- ScNa3F2Cl4 in I4/mmm: r²SCAN V/N 29.8 Å³/atom
- Ta2O5 in Pmmn, +0.75% isotropic strain within the (010) plane: CHGNet 0.3.0 (machine-learned potential) V/N 14.3 Å³/atom; vs measured: unstrained Ta2O5 (Pmmm): volume 12.73 Å³/atom (diffraction)
- CdMnB4H16 in Cmm2: HSE net magnetic moment μ 0.23 μ_B/atom
- AlFeLa2O6 in Fm-3m: SevenNet-l3i5 (machine-learned potential) K_0 103 GPa
- LaB6 in Pm-3m, +0.75% strain applied along the [001] axis: SCAN density of states N(E) averaged over approximately E_F ± 0.2 eV 0.125 states/eV per atom, strain energy 0.816 meV per atom, uniaxial stress (tension positive) 3.641 GPa
- ordered Sn0.75Ge0.25O2 in C2/m, -4.5% strain applied along the [100] axis: GGA-PBE V/N 11.7 Å³/atom
- InGaSb2 in C222: GGA-PBEsol density of states N(E) averaged over approximately E_F ± 0.2 eV 0.383 states/eV per atom, average electron speed at the Fermi level 10.84 10⁵ m/s
- ordered Sn0.2Si0.3Ge0.5 in Imm2, -1.5% strain applied along the [010] axis: vdW-DF-cx strain energy 1.996 meV per atom, uniaxial stress (tension positive) -1.750 GPa
- GaInO3 in Cm, -2% strain applied along the [010] axis: GGA-PBE (remark: doubtful) orientationally averaged effective hole mass (harmonic average) 1.934 m_0
- ZnMgSSe in P3m1: GGA-PBEsol V/N 22.5 Å³/atom
- AlGa2N3 in P3m1, (0001) biaxial strain, ε_∥ = +3%, ε_⊥ = 0: GGA-PBE effective mass of electrons 0.16 m_0
- InSe, two-dimensional crystal, uniaxial strain ε_xx = +4%, x ∥ shortest lattice vector: GGA-PBEsol orientationally averaged effective hole mass (harmonic average) 0.689 m_0, strain energy 6.796 meV per atom, σ_2D (uniaxial, tensile positive) 1.072 N/m
- ordered Ge0.75Si0.25 in P3m1, -0.75% isotropic strain within the (0001) plane: PET-OMat-S (machine-learned potential) V/N 22.6 Å³/atom
- Co3FeS8 in R-3: GGA-PBEsol density of states N(E) averaged over approximately E_F ± 0.4 eV 0.526 states/eV per atom, spin polarisation near the Fermi level 34.87 %, largest atomic spin magnetic moment 0.652 μ_B
- wurtzite MgS in P63mc: PET-OMat-S (machine-learned potential) V/N 23.1 Å³/atom; vs measured: MgS (Fm-3m): volume 17.61 Å³/atom (diffraction)
- BeCd2S2Se in P3m1: GGA-PBE K_0 55 GPa
- SnMg2Se6O, two-dimensional crystal: GGA-PBE E_form -0.52 eV/atom
- Mg10GeBi in C2, +2.4% isotropic strain within the (001) plane: LDA (remark: doubtful) strain energy 5.349 meV per atom
- BaGe in Cmcm: GGA-PBE density of states N(E) averaged over approximately E_F ± 0.2 eV 0.334 states/eV per atom
- AlCaLiF6 in P312: GGA-PBE V/N 12.1 Å³/atom; vs measured: AlCaLiF6 (P-31c): volume 11.63 Å³/atom (diffraction)
- Sn2Au3Ni3 in R3m, at a pressure of 20 GPa: GGA-PBEsol a-axis length 4.280 angstrom, c-axis length 21.29 angstrom, density ρ 14.82 g cm⁻³, mean nearest-neighbor separation 2.561 angstrom, average distance from the Au site to its 8 nearest neighbors 2.654 angstrom
- VBa4O6 in R-3c: PBE+U largest atomic spin magnetic moment 0.990 μ_B
- RuNiSi4 in R-3m: r²SCAN (remark: doubtful: it includes the strain energy of another functional's geometry) E_form -0.32 eV/atom
- SnLaLiP2 in Pmmm: WC density of states N(E) averaged over approximately E_F ± 0.2 eV 0.300 states/eV per atom